Calculated properties

r2SCAN meta-GGA gives BaBO3 [P1] a ΘD (elastic) of 282.4 K.
DFT-LDA predicts that Na2Ga2S3Se [R3m] (remark: doubtful: it includes the strain energy of another functional's geometry) has a formation enthalpy of -0.3 eV/atom.
HSE06 hybrid DFT gives InGa4P2As3 [R3m] (at p = 2 GPa) a cell length a of 3.983 Å, a cell length c of 48.87 Å, a ρ_calc of 5.048 g/cc, an average nearest-neighbor distance ⟨dNN⟩ of 2.403 Å, a shortest P nearest-neighbour distance of 2.341 Å and a maximum distance from P to its first-shell neighbors of 2.484 Å.
DFT (PBEsol) gives LaAuS2 [Pnnm] (remark: without LO-TO splitting) an ω_max(Γ) of 338 1/cm.
SCAN gives Mg4Mn4Sn2SiGe [Imm2] a net magnetic moment μ of 1.2 μ_B/atom.
HSE06+BSE predicts that ScTlGeCl6 [P312] has an Eb (lowest direct exciton) of 1.120 eV, an excitation energy of the lowest-lying bright excitonic state of 3.171 eV and a n_BSE(589 nm) of 2.201.
r2SCAN meta-GGA gives BeZn3Se3Te [R3m] a calculated Eg^dir of 1.354 eV.
DFT (PBEsol) gives Li2TlInI4 [P2/m] a formation enthalpy of -1.0 eV/atom.
Experiment gives CuInS2 (I-42d) a highest zone-centre phonon of 328 cm⁻¹ (infrared spectroscopy). DFT (PBEsol) predicts that CuInS2 [R3m] (remark: without LO-TO splitting) has an ω_max(Γ) of 332 1/cm.
In experiments on ZnS (phase not stated), the band gap is 3.7 eV (298 K). PBEsol0 gives ZnS [P3m1] a calculated VBM–CBM gap of 3.9 eV.
HSE06 hybrid DFT predicts that Hf2MoPd [Cmmm] has a calculated VBM–CBM gap of 0.0 eV.
rSCAN predicts that Nb3W5 [C2] has a D(E) averaged from about 0.2 eV below to about 0.2 eV above EF of 0.462 states/eV per atom.
BEEF-vdW predicts that Mo2Sn3Si [Fmm2] has a D(E) averaged from about 0.2 eV below to about 0.2 eV above EF of 0.447 states/eV per atom.
HSE06 hybrid DFT gives monoclinic wolframite-type CuWO4 [P2/c] (+3% biaxial strain in the (010) plane, other dimensions held) (remark: not the ground state; doubtful: two programs disagree under PBEsol) an average nearest-neighbor distance ⟨dNN⟩ of 1.866 Å, a shortest W nearest-neighbour distance of 1.766 Å and a maximum distance from W to its first-shell neighbors of 2.148 Å.
r2SCAN meta-GGA predicts that Na2AgPO4 [I-42m] has an average lattice thermal conductivity at 300 K of 1.855 W/m·K, a κph(300 K) perpendicular to the c axis of 2.010 W/m·K, a κL,c(300 K) of 1.543 W/m·K and a Tr(κL)/3 at 300 K with zero isotopic mass variance of 1.856 W/m·K.
DFT (PBEsol) predicts that L12 Pt3Ni (shear strain of +6.75% between the [110] and [001] directions) has a net magnetic moment μ of 0.3 μ_B/atom.